Simulation summary

Formula & Space group & Theory & Remark & Result & lab value \\
\hline
cubic PdS$_{2}$ & #227 & HSE06 hybrid DFT & - & calculated minimum direct band gap 1.56 eV & - \\
monoclinic SnAl$_{2}$CdN$_{4}$ & #7 & HSE06 hybrid DFT & - & calculated minimum direct band gap 2.61 eV; calculated band gap in the presence of spin-orbit coupling 2.61 eV & - \\
Cd3Te2Cl2 & Amm2 & r²SCAN+rVV10 & - & calculated minimum direct band gap 1.49 eV & - \\
cubic CuNaS & #198 & DFT (PBEsol) & - & calculated minimum direct band gap 1.08 eV & - \\
monoclinic TiAl$_{2}$Li$_{2}$Si$_{3}$O$_{12}$ & #4 & HSE06 hybrid DFT & - & calculated minimum direct band gap 6.30 eV & - \\
rhombohedral ReSi$_{3}$P$_{3}$ & #160 & HSE06 hybrid DFT & - & calculated minimum direct band gap 0.90 eV; calculated band gap in the presence of spin-orbit coupling 0.47 eV & - \\
Ba4Sb2Te & I-42d & r²SCANh & - & calculated minimum direct band gap 1.79 eV; calculated band gap in the presence of spin-orbit coupling 1.61 eV; ρ 5.25 g cm⁻³; formation energy with respect to competing phases -39 meV atom⁻¹ & - \\
hexagonal WS$_{2}$ & #190 & HSE06 hybrid DFT & - & calculated minimum direct band gap 2.01 eV & WS2 (P63/mmc): smallest direct gap = 1.97 eV (spectroscopic ellipsometry) \\
monoclinic NaSn$_{2}$O$_{6}$H$_{3}$ & #8 & HSE06 hybrid DFT & - & calculated minimum direct band gap 4.55 eV & - \\
Si3O4 & C2 & HSE06 hybrid DFT & - & calculated minimum direct band gap 4.55 eV & - \\
monoclinic Na$_{2}$SrO$_{4}$ & #12 & HSE06 hybrid DFT & - & calculated minimum direct band gap 4.51 eV; calculated band gap in the presence of spin-orbit coupling 4.37 eV; ρ 3.44 g cm⁻³; formation energy with respect to competing phases 24 meV atom⁻¹ & - \\
monoclinic Cu$_{8}$P$_{2}$S$_{5}$ & #8 & r2SCAN meta-GGA & - & calculated minimum direct band gap 1.05 eV & - \\
trigonal Ta$_{2}$Cs$_{3}$As$_{4}$O$_{12}$Cl & #147 & HSE06 hybrid DFT & - & calculated minimum direct band gap 4.77 eV; calculated band gap in the presence of spin-orbit coupling 4.35 eV & - \\
monoclinic Ta$_{2}$O$_{5}$ & #12 & HSE06 hybrid DFT & - & calculated minimum direct band gap 4.48 eV & Ta2O5 (Amm2): band gap = 4.0 eV (powder, diffuse reflectance) \\
cubic In$_{2}$Si$_{2}$O$_{7}$ & #227 & HSE06 hybrid DFT & - & calculated minimum direct band gap 4.22 eV; calculated band gap in the presence of spin-orbit coupling 3.71 eV & - \\
cubic Sn$_{2}$Lu$_{2}$O$_{7}$ & #227 & HSE06 hybrid DFT & - & calculated minimum direct band gap 4.39 eV & - \\
tetragonal ZnSi$_{7}$P$_{2}$ & #119 & HSE06 hybrid DFT & - & calculated minimum direct band gap 0.85 eV & - \\
NaSnP & P63mc & HSE06 hybrid DFT & - & calculated minimum direct band gap 1.51 eV & - \\
cubic Pd$_{2}$Y$_{2}$O$_{7}$ & #227 & HSE06 hybrid DFT & - & calculated minimum direct band gap 3.01 eV; calculated band gap in the presence of spin-orbit coupling 2.68 eV & - \\
cubic Zn$_{3}$Si$_{7}$P$_{6}$ & #217 & HSE06 hybrid DFT & - & calculated minimum direct band gap 1.63 eV & - \\
tetragonal UTl$_{2}$O$_{4}$ & #139 & HSE06 hybrid DFT & - & calculated minimum direct band gap 3.36 eV; calculated band gap in the presence of spin-orbit coupling 2.58 eV & - \\
monoclinic GaNdGe$_{2}$O$_{7}$ & #14 & HSE06 hybrid DFT & 4f levels left out & calculated minimum direct band gap 5.12 eV & - \\
rhombohedral Sn$_{3}$GeW$_{4}$O$_{16}$ & #146 & HSE06 hybrid DFT & - & calculated minimum direct band gap 4.93 eV; ρ 5.32 g cm⁻³; formation energy with respect to competing phases 23 meV atom⁻¹ & - \\
orthorhombic AgKCO$_{3}$ & #73 & HSE06 hybrid DFT & - & calculated minimum direct band gap 3.81 eV; calculated band gap in the presence of spin-orbit coupling 3.79 eV & - \\
orthorhombic ZrHfO$_{4}$ & #50 & HSE06 hybrid DFT & - & calculated minimum direct band gap 6.03 eV; calculated band gap in the presence of spin-orbit coupling 5.96 eV & - \\
cubic Cu$_{3}$Y$_{3}$Sb$_{4}$ & #220 & HSE06 hybrid DFT & - & calculated minimum direct band gap 0.70 eV & - \\
La2InO2 & I4/mmm & HSE06 hybrid DFT & - & calculated minimum direct band gap 0.18 eV & - \\
monoclinic InBi$_{2}$Y$_{5}$S$_{12}$ & #15 & HSE06 hybrid DFT & - & calculated minimum direct band gap 2.20 eV; ρ 4.39 g cm⁻³ & - \\
Na2IrN & P3112 & HSE06 hybrid DFT & - & calculated minimum direct band gap 0.15 eV; calculated band gap in the presence of spin-orbit coupling 0.00 eV & - \\
KLa2AlSe5 & I4/mcm & r²SCANh & - & calculated minimum direct band gap 1.63 eV; calculated band gap in the presence of spin-orbit coupling 1.63 eV; ρ 4.94 g cm⁻³; formation energy with respect to competing phases 51 meV atom⁻¹ & - \\
Be2Al3PN6 & P31m & HSE06 hybrid DFT & - & calculated minimum direct band gap 6.42 eV & - \\
orthorhombic Bi$_{2}$SeS$_{2}$ & #62 & HSE06 hybrid DFT & - & calculated minimum direct band gap 1.91 eV & - \\